Crystal, Space group, System, Functional, Remark, Result, lab value
Hf2WSe2Te4, No. 156, -, r²SCAN+rVV10, -, volume per atom 26.9 Å3/atom, -
Sr2Lu2AgAuS6, No. 38, -, PBEsol, -, average ε∞ 7.189; directionally averaged long-wavelength refractive index 2.681, -
ZrAsSe, No. 71, -, r²SCAN+SOC, -, volume per atom 20.7 Å3/atom, -
Mo2PtNi, No. 139, -, r²SCAN, -, resistivity–mean free path product in the basal plane 8.155 10⁻¹⁶ Ω m²; ρ0 × λ (∥ c) 9.116 10⁻¹⁶ Ω m², -
HfPdAgAl, F-43m, -, PBEsol, -, formation energy from the elements -0.50 eV/atom, -
Ir2NiGa, No. 123, -, HSE06, -, softest optical mode frequency at q = 0 (negative if unstable) 86.72 cm-1, -
Pt3Cd, Pm-3m, -, HSE06, -, density of states N(E) averaged over approximately EF ± 0.2 eV 0.776 states/eV per atom, -
CoGaSn, F-43m, -, PBEsol, -, formation energy from the elements -0.16 eV/atom, -
Y2ScInN4, No. 47, -, PBEsol, -, bulk elastic modulus 177 GPa, -
HfAuIn, F-43m, -, HSE06, -, theoretical band gap 0.62 eV, -
Ga3Al2AsSb4, No. 44, +0.75% uniaxial strain along [010], HSE06, -, theoretical Eg (direct) 0.948 eV; energy relative to the unstrained structure 0.448 meV/atom; uniaxial stress (tension positive) 0.684 GPa, -
Cs2KRbAu2P2, Pm, -, DSH, -, theoretical band gap 1.92 eV, -
β-CoGa, -, -, BLYP, -, volume per atom 12.7 Å3/atom, volume 11.98 Å³/atom (diffraction)
PbSnSSe, No. 25, -, LDA, -, Voigt–Reuss–Hill shear modulus 26.82 GPa; Hill Young's modulus EH 68.68 GPa; Poisson's ratio νH in the Hill approximation 0.280; isotropic aggregate VP 3.524 km/s; transverse sound velocity vt of the polycrystalline aggregate 1.947 km/s; Debye temperature derived from elastic moduli 219.0 K, -
ordered Zr0.75Ti0.25N, No. 25, -, HSE06, -, density of states N(E) averaged over approximately EF ± 0.2 eV 0.210 states/eV per atom, -
AuInSn, No. 131, -, HSE06, -, theoretical band gap 0.00 eV, -
Rb3RhF6, No. 148, -, TASK, -, theoretical band gap 2.91 eV, -
LaYPd2, No. 225, -, PBEsol, -, density of states N(E) averaged over approximately EF ± 0.2 eV 0.745 states/eV per atom; mean Fermi velocity ⟨vF⟩ 5.348 10⁵ m/s; Voigt–Reuss–Hill shear modulus 22.40 GPa; Hill Young's modulus EH 61.90 GPa; second-order elastic constant C11 124.6 GPa; second-order elastic constant C12 68.78 GPa, -
SrBi2TiO6, No. 146, at 4 GPa, GW (G₀W₀@HSE06), -, theoretical band gap 4.10 eV, -
MoIr, No. 123, -, HSE06, without LO-TO splitting, ω_max(Γ) 166 cm-1, -
stranskiite (CuZn2As2O8), -, -, PBEsol, without LO-TO splitting, ω_max(Γ) 840 cm-1, -
Ca2InSbO6, C2/m, "+1.6% biaxial strain in the (100) plane, other dimensions held", r²SCAN+D3(BJ)-ATM, -, theoretical band gap 2.67 eV, "unstrained Ca2InSbO6 (P21/c): band gap 4.5 eV (powder, diffuse reflectance)"
BeCd4S2Se3, Imm2, -, HSE06, -, theoretical Eg (direct) 1.874 eV, -
B3N2As, No. 119, -, DD-r²SCANH, -, theoretical band gap 1.86 eV, -